Computed values

rock-salt ScN, at p = 6 GPa
functional: PET-OMAD-S (machine-learned potential)
remark: without LO-TO splitting
maximum zone-center phonon frequency (no LO-TO splitting): 365 cm^-1
observed: ScN (Fm-3m): highest zone-centre phonon 340.7 cm⁻¹ (film, spectroscopic ellipsometry)

B2 GaRu [#221], -1% (110) biaxial strain
functional: PET-MAD-S 1.6 (machine-learned potential)
remark: without LO-TO splitting
maximum zone-center phonon frequency (no LO-TO splitting): 230 cm^-1

rock-salt SrO [#225], at p = 12 GPa
functional: DFT-PBEsol
remark: without LO-TO splitting
maximum zone-center phonon frequency (no LO-TO splitting): 267 cm^-1
observed: SrO (Fm-3m) at ambient pressure: highest zone-centre phonon 224 cm⁻¹

cubic TaO [#221]
functional: PET-OMAD-S (machine-learned potential)
remark: without LO-TO splitting
maximum zone-center phonon frequency (no LO-TO splitting): 546 cm^-1